{"compound": "WO3", "space_group": "Pbcn", "system": "at 12 GPa", "expt.": "WO3 (P21/c) at ambient pressure: volume 13.22 Å³/atom (diffraction)", "method": "HSE06 hybrid DFT", "volume [Å^3/atom]": 12}
{"compound": "orthorhombic Ga2InP3", "space_group": "Cmc21, No. 36", "system": "+2.4% biaxial strain in the (100) plane, other dimensions held", "method": "r2SCAN meta-GGA", "strain-induced change in total energy [meV atom⁻¹]": 14.93, "average in-plane stress (tensile positive) [GPa]": 4.308}
{"compound": "ZnSiS3", "space_group": "R-3", "method": "DFT (PBEsol)", "Hill shear modulus [GPa]": 21.76, "VRH Young's modulus [GPa]": 56.29, "stiffness matrix element C11 [GPa]": 192.5, "stiffness matrix element C12 [GPa]": 72.63, "stiffness matrix element C13 [GPa]": 10.20}
{"compound": "ScTaC2", "space_group": "R3m", "method": "DFT (PBEsol)", "theoretical density [g cm⁻³]": 8.732, "average nearest-neighbor distance [Å]": 2.211, "cell length a [Å]": 3.145, "lattice constant c [Å]": 16.64, "⟨dNN⟩ (C site, 6-fold coordination) [Å]": 2.289}
{"compound": "cubic Zn3V", "space_group": "Pm-3m, No. 221", "method": "PET-OMAD-S (machine-learned potential)", "ΔHf [eV/atom]": -0.1}
{"compound": "Rb3WO3F3", "space_group": "R3", "method": "DFT-LDA", "ΔHf [eV/atom]": -2.8}
{"compound": "In2SnSb", "space_group": "R3m", "method": "MS1", "calculated bandgap [eV]": 0.0}
{"compound": "trigonal Nb2YKCs2O8", "space_group": "P3m1, No. 156", "method": "SevenNet-l3i5 (machine-learned potential)", "Debye temperature from elastic wave velocities [K]": 277.5}
{"compound": "B2 RuTi", "system": "+4.5% shear strain between [001] and [110]", "method": "HSE06 hybrid DFT", "remark": "without LO-TO splitting", "highest Γ-point phonon frequency [cm-1]": 245}
{"compound": "orthorhombic RuMo2Nb", "space_group": "Ama2, No. 40", "method": "MS-PBEl", "calculated bandgap [eV]": 0.0}
{"compound": "tetragonal Zn3AuZr4", "space_group": "P4/mmm, No. 123", "method": "PET-OMat-S (machine-learned potential)", "Hill shear modulus [GPa]": 28.53, "VRH Young's modulus [GPa]": 78.63, "stiffness matrix element C11 [GPa]": 121.5, "stiffness matrix element C12 [GPa]": 92.42, "stiffness matrix element C13 [GPa]": 105.9, "stiffness matrix element C33 [GPa]": 120.7}
{"compound": "Heusler Pd2MgSb", "method": "MS2", "electronic density of states near the Fermi level (within about 0.2 eV) [states/eV per atom]": 0.305, "Fermi velocity averaged over the Fermi surface [10⁵ m/s]": 8.449}